Calculated properties

At the DFT-r2SCAN level, Al in Fm-3m (-1% biaxial strain in the (001) plane) shows a volume of 15.6 Å³ per atom. Experimentally, unstrained Al (Fm-3m) has a volume of 16.41 Å³/atom (diffraction).
At the DFT-r2SCAN level, HfWO4 in P4/mmm shows a density of states within about 0.2 eV of the Fermi level of 0.634 states/eV per atom.
At the DFT-PBEsol level, LuInGa<sub>2</sub>O<sub>6</sub> in P-3m1 (remark: doubtful) shows a hole mass (harmonic mean over directions) of 1.991 m_e.
At the DFT-HSE06 level, zinc-blende ZnTe (+3.6% biaxial strain in the (001) plane) shows a calculated smallest direct gap of 1.382 eV. As measured, unstrained ZnTe (F-43m) has a band gap of 2.26 eV (298 K).
According to TPSS, MoN in P6<sub>3</sub>/mmc (-2.4% biaxial strain in the (0001) plane, other dimensions held) has a density of states within about 0.2 eV of the Fermi level of 0.339 states/eV per atom.
According to DFT-PBEsol, Ag2Bi2S3Te3 in Cm has a density of states within about 0.2 eV of the Fermi level of 0.269 states/eV per atom.
At the DFT-PBE level, LiCuS in P6<sub>3</sub>/mmc (+3% biaxial strain in the (0001) plane, other dimensions held) shows a mean distance to the nearest neighbour of 2.502 Å, a shortest distance from S to its first shell of neighbours of 2.306 Å and a longest distance from S to its first shell of neighbours of 2.306 Å.
At the DFT-PBEsol level, NiCrO<sub>4</sub> in Pnma (remark: doubtful) shows a largest spin moment on one atom of 1.429 μB.